Simulation summary

| Formula | Symmetry | Case | Method | Volume [Å³/atom] | expt. |
|---|---|---|---|---|---|
| Al5 Fe4 Ni1 | P4/mmm | - | MACE-MPA-0 (machine-learned potential) | 11.7 | - |
| La2 O4 Rb1 Tl1 | P-6m2 | - | DFT-PBEsol | 19.0 | - |
| hexagonal Ni3N | - | (10-10) biaxial strain, ε = +3% | DFT-r2SCAN | 9.9 | - |
| Co7 Cu1 Ni2 | P3m1 | - | DFT-r2SCAN | 10.7 | - |
| scheelite-type LuVO4 | I41/a | +1.6% biaxial strain in the (001) plane | PET-OMAD-S+D3(BJ) (machine-learned potential) | 11.3 | unstrained LuVO4 (I41/amd): volume = 12.80 Å³/atom (298 K, diffraction) |
| V1 W1 Zn1 | P3m1 | - | MS-PBEl | 14.3 | - |
| Cs2 F5 K1 O1 Sn1 | I4mm | - | DFT-PBEsol | 19.5 | - |
| Mo9 Ta2 Ti1 | Immm | - | SevenNet-l3i5 (machine-learned potential) | 16.2 | - |
| Ag2 Pt6 Zn1 | Fmmm | (001) biaxial strain, ε = +1.2% | DFT-HSE06 | 15.6 | - |
| O3 Sn1 Zr1 | Amm2 | - | DFT-HSE06 | 14.5 | - |
| Ga2Al3P5 | Cm | +1.5% uniaxial strain along [100] | MACE-MPA-0+D3(BJ) (machine-learned potential) | 20.4 | - |
| Mo1 Ni3 | P63/mmc | - | DFT-PBEsol | 11.5 | Mo1 Ni3 (Pmmn): volume = 11.90 Å³/atom (diffraction) |